Calculated properties

GGA-PBEsol gives tetragonal RbNa₂BN₂ [No. 139] a volume of 15.7 Å³ per atom. rVV10 gives NaCl-type ZnS a volume of 17.0 Å³ per atom. In experiments on ZnS (P63mc), the volume is 19.81 Å³/atom (diffraction).